[r2SCAN+D3(BJ)-ATM] hexagonal Zr4InSnN2 (P-6m2, hexagonal): volume = 17 Å³ per atom
[r2SCAN-L] rock-salt InP (Fm-3m), -0.75% uniaxial strain along [111]: volume = 21 Å³ per atom [experimental value: unstrained InP (F-43m): volume 25.03 Å³/atom (diffraction)]
[DFT-HSE06] orthorhombic Rb3CuI2 (Immm, orthorhombic): formation energy = -1.0 eV per atom
[HSE12s] BaMgAg2V2O8 (P-3), +1.5% uniaxial strain along [1-100]: lowest optical phonon at the zone centre (negative if imaginary) = 42.51 cm⁻¹
[SG4] orthorhombic Ga6AlAsSb6 (Imm2, orthorhombic) (remark: doubtful: the gap is so narrow that the bands may be inverted): mean electron effective mass = 0.02 electron masses
[DFT-HSE06] monoclinic Ba2MgCdAu4Zn4 (C2/m, monoclinic): calculated band gap = 0.0 eV
[PET-OMat-S (machine-learned potential)] GdCo2Si2 (I4/mmm): highest zone-centre vibration of the computed cell = 383.4 cm⁻¹
[DFT-PBEsol] orthorhombic RuC4O4 (Ibam, orthorhombic): calculated smallest direct gap = 2.311 eV